- MgLa2O4 (space group I4/mmm), +0.8% biaxial strain in the (001) plane: PBEsol electron band mass 0.55 m_0
- MnBiSbTe4, 2D sheet, +1.2% biaxial strain in its plane: r²SCAN+rVV10 electron band mass 0.12 m_0
- Ba2ZrTiO6 (space group P4/mmm), -1% biaxial strain in the (110) plane: PBEsol calculated Eg 2.26 eV [experimental value: unstrained Ba2ZrTiO6 (alloy, Pm-3m): band gap 3.3 eV (diffuse reflectance)]
- Eu3La3Al22 (space group Cm): PBE+U maximum site-projected spin moment 6.700 μ_B
- B2NSb (space group Amm2): PBE+D3(BJ) cell volume per atom 13.4 Å^3/atom
- Na2Nb2O3Se3 (space group R3): PBE cell volume per atom 18.6 Å^3/atom
- tin dioxide (space group I4/m): PET-OMat-S (machine-learned potential) cell volume per atom 15.7 Å^3/atom [experimental value: SnO2 (P42/mnm): volume 11.92 Å³/atom (diffraction)]
- antiperovskite Sc3SnC: PBE cell volume per atom 18.7 Å^3/atom
- 1T-titanium diselenide, +1% biaxial strain in the (0001) plane: r2SCAN electronic DOS in a window of about ±0.2 eV centered on the Fermi energy 0.228 states/eV per atom, mean magnitude of the group velocity on the Fermi surface 3.677 10⁵ m/s
- Ni2PAsSe6 (space group Cm), -1.2% biaxial strain in the (001) plane: LDA cell volume per atom 19.5 Å^3/atom
- Co2Ni2SiGe (space group P-6m2): PET-OMat-S (machine-learned potential) bulk modulus 201 GPa
- NaSn2As2 (space group R-3m), +2.4% uniaxial strain along [1-100]: PW91 cell volume per atom 27.5 Å^3/atom [experimental value: unstrained NaSn2As2 (R-3m): volume 25.55 Å³/atom (diffraction)]
- HFeO2 (space group P-1): PBEsol net spin moment 0.00 μB/atom
- tin diselenide, 2D sheet: SCAN calculated direct band gap 1.402 eV
- H2Cd2SiO5 (space group Imm2), on the lattice of H2Zn2SiO5: r2SCAN hole effective mass mh* harmonically averaged over directions 2.123 m_0
- Li2HCl (space group R-3m), +1% uniaxial strain along [1-100]: PBEsol calculated Eg 3.78 eV
- RbCuScN2 (space group P-4m2), +3% uniaxial strain along [100]: PBEsol cell volume per atom 18.4 Å^3/atom
- C3Si (space group P3m1): LAK (remark: doubtful: it includes the strain energy of another functional's geometry) enthalpy of formation 0.43 eV per atom
- CaZn3O4 (space group Amm2): rigid-ion Morse (force field) cell volume per atom 13.3 Å^3/atom
- In4SiGe3O14 (space group R-3m), -3% uniaxial strain along [1-100]: LDA electron band mass 0.19 m_0
- MoSi3C4 (space group P3m1): GFN1-xTB (tight binding) electronic DOS in a window of about ±0.2 eV centered on the Fermi energy 0.426 states/eV per atom
- Ge7S3Se4 (space group R3m), R3m order with 14% unlike pairs: MACE-MPA-0 (machine-learned potential) cell volume per atom 22.4 Å^3/atom
- InAlO3 (space group R3m), +1.6% uniaxial strain along [0001]: PBE softest optical mode frequency at q = 0 (negative if unstable) 173.5 1/cm
- FeNiSn2 (space group P6/mmm), at 12 GPa: PW91 electronic DOS in a window of about ±0.4 eV centered on the Fermi energy 0.674 states/eV per atom, degree of spin polarisation around EF -21.01 %, maximum site-projected spin moment 1.723 μ_B
- ordered Sn0.125Si0.875C (space group R3m), +6.75% shear strain between [11-20] and [1-100]: PBEsol elastic strain energy 27.41 meV/atom, shearing stress 11.83 GPa
- ilmenite CdSnO3 (space group R-3): revTPSS (remark: doubtful: it includes the strain energy of another functional's geometry) enthalpy of formation -1.52 eV per atom
- GeSi3C3Sn (space group P3m1): PBE enthalpy of formation 0.33 eV per atom
- AlBAs2 (space group P-6m2): rVV10 calculated Eg 0.00 eV
- 1T-platinum diselenide (space group P-3m1), -4.5% biaxial strain in the (0001) plane, other dimensions held: rev-vdW-DF2 softest optical mode frequency at q = 0 (negative if unstable) 171.8 1/cm
- potassium (space group R-3m): r2SCAN (remark: doubtful: the k-mesh, or the interpolation on it, may be too coarse) electronic DOS in a window of about ±0.2 eV centered on the Fermi energy 0.753 states/eV per atom, mean magnitude of the group velocity on the Fermi surface 7.776 10⁵ m/s
- ordered Ga0.5Al1.5O3 (space group R3), +1.5% shear strain between [11-20] and [1-100]: MACE-MPA-0 (machine-learned potential) elastic strain energy 0.840 meV/atom, shearing stress 1.987 GPa
- PtNi7Si4 (space group P-3m1), at 5 GPa: PBE electronic DOS in a window of about ±0.4 eV centered on the Fermi energy 0.484 states/eV per atom